r²SCAN gives Ga2Zn3Se6 [R3, rhombohedral] (ε_biax = +2% in the (10-10) plane, all other strains zero) an electron band mass of 0.17 m₀.
GGA-PBEsol gives MnNaRb2H6 [P-3m1, trigonal] a cell length a of 5.943 angstrom, a c of 5.618 angstrom, a mass density of 2.463 g/cm^3 and a mean distance to the closest neighbouring atom of 1.964 angstrom.
MACE-MPA-0 (machine-learned potential) predicts that SnIr2Cr [Fm-3m, cubic] has a formation enthalpy of -0.01 eV/atom.
GLLB-SC predicts that Ne [Fm-3m] (remark: doubtful: the result may owe much to the strain of another method's geometry) has a harmonic average of the effective mass of holes over crystal directions of 7.912 m₀.
r²SCANh predicts that wurtzite ZnO [P63mc] (+2.4% biaxial strain in the (10-10) plane) has a computed energy band gap of 1.97 eV. In the lab, unstrained ZnO (hexagonal, P63mc) shows a band gap of 3.3 eV.
r²SCAN gives Fe (iron) [Fm-3m, cubic] ([111] axis strained uniaxially by +1.5%) (remark: doubtful) a maximum site-projected spin moment of 2.939 Bohr magnetons, an energy relative to the unstrained structure of 1.905 meV/atom and a longitudinal stress in uniaxial tension (+) or compression (−) of 2.951 GPa. In experiments on unstrained Fe (γ (fcc)), the ordered moment is 0.7 μB (for Fe, precipitates in fcc copper, 1.5-4.6 K, neutron diffraction).
r²SCAN+D3(BJ) gives C4H8N2O4 [C2/m, monoclinic] a formation enthalpy of -0.60 eV/atom.
r²SCAN gives FeCo6Ga3 [P21/m] a net magnetic moment μ of 1.12 Bohr magnetons per atom.
PET-OMat-S (machine-learned potential) gives Al5PtNi4 [P4/mmm, tetragonal] (remark: without LO-TO splitting) a highest optical phonon frequency at Γ of 352 cm-1.
GGA-PBEsol gives MnPd [P4/mmm] (remark: not the ground state) a mass density of 9.292 g/cm^3, a mean distance to the closest neighbouring atom of 2.672 angstrom and a minimum first-shell coordination distance d_min of Mn of 2.672 angstrom.
GGA-PBEsol predicts that TiZr2HfN4 [C2, monoclinic] has a volume of 11.1 Å³/atom.
PBE0 predicts that GeSc2S2Te2 [Imm2] (-0.75% uniaxial strain along [010]) has a computed energy band gap of 0.77 eV.
HSE06 gives Ta4Ir [I4/m] a DOS within ~0.2 eV of EF of 0.439 states/eV per atom, a modulus of rigidity (Hill average) of 85.43 GPa, a Hill-averaged Young's modulus of 229.4 GPa, an elastic tensor component C11 of 355.6 GPa, an elastic tensor component C12 of 192.5 GPa and an elastic tensor component C13 of 186.5 GPa.
r²SCAN gives an isolated sheet of HgSnSe2 an average in-plane Young's modulus of the sheet of 26.61 N/m.
PET-OMat-S (machine-learned potential) predicts that NpPt [Cmcm] (+1% biaxial strain in the (001) plane) (remark: without LO-TO splitting) has a highest optical phonon frequency at Γ of 120 cm-1.
PET-MAD-S 1.6 (machine-learned potential) predicts that HfLiRbF6 [P312, trigonal] (remark: without LO-TO splitting) has a highest optical phonon frequency at Γ of 577 cm-1.
PET-OMat-S (machine-learned potential) predicts that CoFe [P-3m1] has a bulk modulus B of 177 GPa. Measurements on CoFe (Pm-3m) find a bulk modulus of 188 GPa (300 K).
GGA-PBEsol gives SnGe2SiTe8 [P-4, tetragonal] a volume of 33.3 Å³/atom.
rev-vdW-DF2 gives Nb4Se3S5 [P3m1] (remark: doubtful: it includes the strain energy of another functional's geometry) an E − E(Cm order, 58% unlike pairs) of 1.482 meV/atom.
HSEsol predicts that HgCdZn3SeTe4 [Pm, monoclinic] has a computed energy band gap of 0.69 eV.
HSE06+D3(BJ) predicts that C3I3N3 [R-3c, rhombohedral] has a lowest zone-centre optic mode frequency (negative when imaginary) of 15.98 cm-1.
HSE06 predicts that Y2TaN3O [Immm] (at 10 GPa) has a computed direct band gap of 1.104 eV.
vdW-DF-C09 predicts that Pt3V2S3Se7 [P3m1, trigonal] has a DOS within ~0.4 eV of EF of 0.461 states/eV per atom, a spin polarization ratio near the Fermi energy of 68.09 % and a maximum site-projected spin moment of 1.426 Bohr magnetons.
optB88-vdW gives hexagonal lithium antimonide [P63/mmc, hexagonal] ((0001) in-plane biaxial strain of +1.2%) a volume of 20.4 Å³/atom. As measured, unstrained Li3Sb (P63/mmc) has a volume of 19.88 Å³/atom (diffraction).